Compound & Symmetry & System & Method & Calculated band-gap energy [eV] & experimental value \\
\hline
Co$_{3}$Hf & Pm$\bar{3}$m, no. 221 & - & r²SCAN+SOC & 0.00 & - \\
ordered SrZr$_{0.5}$Ti$_{0.5}$O$_{3}$ & C2/m, no. 12 & +1.6% biaxial strain in the (001) plane & PBE0 & 4.82 & - \\
AuAg$_{3}$Se$_{2}$ & R32, no. 155 & on the lattice of Ag3AuS2 & TPSSh & 1.47 & unstrained AuAg3Se2 (I4132): band gap = 0.9 eV (powder, diffuse reflectance) \\
CuZr$_{2}$Hf & P4/mmm, no. 123 & -0.8% biaxial strain in the (001) plane & optB88-vdW & 0.00 & - \\
RuV$_{2}$NbN$_{4}$ & P3m1, no. 156 & - & HSE12s & 0.00 & - \\
Al$_{3}$N$_{2}$P & P3m1, no. 156 & +3% shear strain between [0001] and [11-20] & optB88-vdW & 0.00 & - \\
Lu2Si2O7 & C2/m & +3% biaxial strain in the (100) plane, other dimensions held & r²SCAN+D4 & 5.12 & unstrained Lu2Si2O7 (C2/m): optical gap = 7.15 eV (10 K, exciton peak in synchrotron VUV luminescence excitation) \\
Sr2ZnSi3 & Cm & - & HSE03 & 0.00 & - \\
LiCoNiGe & F-43m & - & HISS & 0.00 & - \\
MgPbSSe & P$\bar{4}$m2, no. 115 & - & evGW0@r²SCAN & 1.80 & - \\
KC$_{2}$N$_{2}$I & C2/m, no. 12 & - & DFT-HSE06 & 5.63 & - \\
RbMoTeO6 & P312 & - & DFT-HSE06 & 0.00 & - \\